Au2 Ho1 (I4/mmm) was studied in B3LYP, where its E_f equals -0.99 eV per atom.
K1 S8 Sb5 (Pc) was studied in r2SCAN meta-GGA, where its volume per atom equals 27.1 Å³/atom.
Within r²SCAN+rVV10, alpha-WB (I41/amd) is found to have an E_f of -0.39 eV per atom. In experiments on it, the formation enthalpy is -0.326 eV/atom (α, tetragonal Bg α-MoB-type, 298 K).
chrysoberyl (BeAl2O4) was studied in rev-vdW-DF2, where its lattice parameter a equals 9.460 Å, its lattice parameter b equals 5.508 Å and its length of lattice vector c equals 4.450 Å. Experimentally, BeAl2O4 (Pnma) has a = 9.415 Å (X-ray diffraction, on the paper's own axes).
natisite-type Li2TiGeO5 was studied in revPBE, where its volume per atom equals 11.5 Å³/atom.
D022 NbAl3 (I4/mmm) was studied in DFT (PBEsol), where its E_f equals -0.42 eV per atom.
Within HSE06 hybrid DFT, Cd1 Cs1 Se3 Tb1 (Cmcm) (cell and ions relaxed in r2SCAN+rVV10) (remark: 4f levels left out) is found to have a calculated band gap of 3.09 eV. As measured, Cd1 Cs1 Se3 Tb1 (Cmcm) has a band gap of 2.67 eV (single crystal, (010) face).
Bi12SiO20 (I23) was studied in LAK, where its E_f equals -1.48 eV per atom.
Within r²SCANh, Ba1 F4 Mn1 (Cmc21) is found to have an E_f of -3.63 eV per atom.
Within HSEsol, DyNiSb (F-43m) is found to have a volume per atom of 20.2 Å³/atom. As measured, it has a volume of 20.92 Å³/atom (diffraction).
O4 P1 Tb1 (I41/amd) was studied in B3LYP, where its volume per atom equals 12.4 Å³/atom. Experimentally, it has a volume of 12.19 Å³/atom (diffraction).
Within HSEsol, CuSe3Br (Pmna) is found to have a calculated lowest direct bandgap of 2.14 eV.
Within r²SCAN+D4, cubic FeS2 is found to have a calculated lowest direct bandgap of 0.97 eV.
B1 Li1 O3 Sr1 (P21/c) was studied in rev-vdW-DF2, where its lattice parameter a equals 6.470 Å, its lattice parameter b equals 6.714 Å, its length of lattice vector c equals 7.700 Å and its unit-cell angle β equals 122.57 °. Measurements on it find a = 6.476, b = 6.684 Å (diffraction, on the paper's own axes).
Within r²SCANh, Au1 Cl4 Rb1 (C2/c) is found to have a volume per atom of 29.8 Å³/atom. Measurements on it find a volume of 29.33 Å³/atom (diffraction).
Bi2 I4 O13 (P212121) was studied in r²SCAN+rVV10, corrected for spin-orbit coupling, where its E_f equals -0.61 eV per atom.
Within r2SCAN meta-GGA, B2 HfRu is found to have a crystal cohesive energy of 7.24 eV per atom.
rock-salt LiCl (Fm-3m) was studied in r²SCAN+D3 (remark: without LO-TO splitting), where its maximum zone-center phonon frequency (no LO-TO splitting) equals 213 cm⁻¹. Experimentally, LiCl (Fm-3m) has a highest zone-centre phonon of 201 cm⁻¹ (film, far-infrared transmission).
Mo2C (Pbcn) was studied in MACE-MPA-0 (a learned potential that was trained on PBE), at its own relaxed structure and not DFT's, where its volume per atom equals 12.4 Å³/atom.
Within HSEsol, KVO3 (Pbcm) is found to have a volume per atom of 15.4 Å³/atom. In experiments on KVO3 (Pbcm), the volume is 15.87 Å³/atom (diffraction).
Within MS2, CePt2 (Fd-3m) is found to have a volume per atom of 18.9 Å³/atom.
Within PBE+D3, cubic perovskite LiBaF3 is found to have an E_f of -3.58 eV per atom.
Ca3Cr2Si3O12 (Ia-3d) was studied in r2SCAN meta-GGA, where its elastic tensor component C33 equals 313 GPa, its elastic tensor component C44 equals 86.4 GPa and its elastic tensor component C66 equals 86.4 GPa. In experiments on Ca3Cr2Si3O12 (Ia-3d), the C44 is 84 GPa (uvarovite, garnet, single crystal, 298 K).
Within revPBE, Cr2(SO4)3 (R-3) (remark: in its own antiferromagnetic order) is found to have a net magnetic moment μ of 0.00 Bohr magnetons per atom.